Calculated properties

Ni1 Pd2 Sc1 in P4/mmm, ferromagnetic configuration; BEEF-vdW; density of states N(E) averaged over approximately E_F ± 0.4 eV 0.889 states/eV per atom; spin polarization near E_F -13.71 %; largest local spin magnetic moment μ_spin 0.175 μ_B
Ni2AgS4 in Fd-3m; DFT (r2SCAN); average volume per atom 16.9 Å³/atom
YCrFeCoC in Pmmm, -3% biaxial strain in the (001) plane; hybrid DFT (HSE06); density of states N(E) averaged over approximately E_F ± 0.2 eV 0.415 states/eV per atom; spin polarization near E_F -43.85 %; largest local spin magnetic moment μ_spin 2.413 μ_B
Hg1 Pb1 Se2 in P-3m1; SCAN (remark: doubtful: it includes the strain energy of another functional's geometry); ΔE relative to P3m1 93.59 meV per atom
Co5 Ga4 Mn1 in P4/mmm; DFT (r2SCAN) (remark: doubtful: the cell isn't fully relaxed); transverse sound velocity v_t of the polycrystalline aggregate 3.192 km/s; Debye characteristic temperature from elastic data 467.2 K
L12 TiPt3, uniaxial strain ε = -0.5% along [001]; DFT (PBEsol); average volume per atom 14.8 Å³/atom; vs experimental value: unstrained TiPt3 (Pm-3m): volume = 14.80 Å³/atom (diffraction)
dipotassium oxide in P4_2/mnm; DFT (PBEsol) (remark: doubtful); m_h* (harmonic average over directions) 3.786 m_0
TiCuAg in P6/mmm; PET-OMAD-S (machine-learned potential); K_0 132 GPa
Au2 Ni3 Pd1 Ta2 in Ibam, Ibam ordering, 25% unlike pairs; DFT (PBEsol); average volume per atom 14.0 Å³/atom
cubic SrSnO3 in Pm-3m, +3% biaxial strain in the (111) plane; AM05; m_h* (harmonic average over directions) 1.114 m_0; total energy per atom referenced to zero strain 20.27 meV per atom; mean biaxial stress (tension positive) 8.010 GPa
As1 Pt1 Sb1 Sr1 in Cm; PET-OMAD-S (machine-learned potential); transverse sound velocity v_t of the polycrystalline aggregate 1.610 km/s; Debye characteristic temperature from elastic data 187.1 K
Ba5 Cd5 Zn1 in Amm2, (001) in-plane biaxial strain of +1%; r2SCAN+SOC; density of states N(E) averaged over approximately E_F ± 0.4 eV 0.866 states/eV per atom
ZnSc2GeN4 in I-42m, on the lattice of ZnGa2GeN4; hybrid DFT (HSE06); theoretical E_g (direct) 4.583 eV
Al3 In1 S1 Te5 in Cm, under 3 GPa; DD-r2SCANH; theoretical band-gap energy 1.31 eV
Cu1 In1 Si1 Te4 in I-4; PBEsol+D3(BJ); average volume per atom 29.3 Å³/atom
C3H6CrN2O6 in P21/m, -2.25% biaxial strain in the (001) plane, other dimensions held; DFT (r2SCAN) (remark: doubtful); m_h* (harmonic average over directions) 4.622 m_0